1. anti-rutile dititanium nitride, (100) slab, 5.0 Å slab: PBE surface energy γ 2.6 J/m2
2. orthorhombic strontium lanthanum gallate (#44), neutral strontium vacancy (V(Sr)), (100)-oriented, in-plane biaxial strain of -1.5%, supercell size 35 atoms: PBEsol (remark: doubtful: the moment doesn't fit the electron count, so bands are partly filled on this k-mesh) calculated maximum gap around the Fermi energy 3.600 eV, calculated ε(lowest unoccupied) − ε(highest occupied) 0.000 eV
3. rhombohedral ruthenium aluminide (#166): r2SCAN electronic density of states near the Fermi level (within about 0.4 eV) 0.722 states/eV per atom
4. tetragonal Ba2ZrSnO6 (#123): HSE06@PBE calculated maximum gap around the Fermi energy 3.978 eV, calculated ε(lowest unoccupied) − ε(highest occupied) 3.978 eV; vs observed: BaZr0.5Sn0.5O3 (alloy, Pm-3m): band gap 4.2 eV (UV-vis diffuse reflectance at room temperature)
5. In2ScGaAl4N8 (Cm): PBE average nearest-neighbor distance around Ga (CN = 4) 1.977 angstrom, average nearest-neighbor distance around Sc (CN = 4) 2.065 angstrom
6. wurtzite aluminum arsenide, (11-20) slab, 8.0 Å slab: RPBE calculated band gap 1.8 eV; vs observed: bulk AlAs (F-43m): band gap 2.16 eV (298 K)
7. beta-tungsten: EAM (force field) atomic volume 15 A^3/atom; vs observed: volume 16.42 Å³/atom (diffraction)
8. cubic MgLuLi2 (#225), (110) slab, 5.0 Å slab: PBE E_vac − EF 3.1 eV
9. tetragonal TiTaNbC3 (#107), neutral carbon vacancy (V(C)) (next to 1 Nb, 1 Ta and 4 Ti), vs. pure elements, 30 atoms/cell: LDA defect formation energy 0.6 eV
10. ordered PtGe0.5Si0.5, (001) thin film, approximately 7 Å thick, indexed in the unit cell of the ordered structure: PBEsol E_vac − EF 4.9 eV
11. orthorhombic lanthanum scandate (#62), (001) slab, 8.5 Å slab: PBEsol valence band maximum below the vacuum level 5.7 eV
12. hexagonal ordered W0.25Mo0.75Co (#187): LDA (remark: doubtful) electronic density of states near the Fermi level (within about 0.4 eV) 1.180 states/eV per atom, maximum local spin moment 0.396 μB
13. hexagonal boron nitride (#187), nanosheet, layer count 1: non-SCC DFTB+LJ (tight binding) conduction-band effective mass 0.53 m_0
14. ZnTe (F-43m), Cl substituting for Te, 1 in 16: PBEsol (remark: doubtful: it includes the strain energy of another functional's geometry) substitution energy E_sub 0.7 eV
15. hexagonal ordered Y5Ge1.5Si1.5 (#189), neutral interstitial yttrium (Y(i)), periodic cell with 32 atoms: PBEsol electronic density of states near the Fermi level (within about 0.4 eV) 0.793 states/eV per atom
16. titanium hydride, (101) thin film, thickness: approx. 8 Å: PBEsol electronic density of states near the Fermi level (within about 0.2 eV) 0.524 states/eV per atom